PBEsol run on MgAl2O4 (R3m), -3.6% uniaxial strain along [11-20] (remark: doubtful) finished: reciprocal of the direction-averaged inverse hole effective mass = 1.733 mₑ
r²SCAN run on MnP-type IrSi (#62), (001) plane strained biaxially by +1.5% finished: lattice parameter along the a axis = 5.628 angstrom, lattice constant b = 3.318 angstrom, unit cell dimension c = 6.186 angstrom, ρ = 12.67 g/cc, average nearest-neighbor distance = 2.410 angstrom, minimum first-shell coordination distance d_min of Ir = 2.410 angstrom; vs lab value: IrSi (Pnma): a = 5.558, b = 3.211, c = 6.273 Å (diffraction, on the paper's own axes); unstrained IrSi (Pnma): density 13.065 g/cm³ (X-ray)
LDA run on LiLuNiGe (#216) finished: CBM effective mass = 0.58 mₑ
TPSS run on Ba2ScTaO6 (#123) (remark: doubtful: it includes the strain energy of another functional's geometry) finished: formation energy = -3.22 eV per atom
mBJ run on thortveitite-type Sc2Ge2O7 (C2/m) finished: median energy of optical transitions = 10.10 eV
PBEsol run on V2Ti2O7 (#227) (remark: doubtful: two programs disagree under PBEsol) finished: largest local magnetic moment (spin contribution) = 1.524 μ_B
r²SCAN run on CrAs2 (#205) finished: formation energy = -0.08 eV per atom
HSE06 run on MgGa6Al (#123), at p = 7.5 GPa finished: calculated electronic band gap = 0.00 eV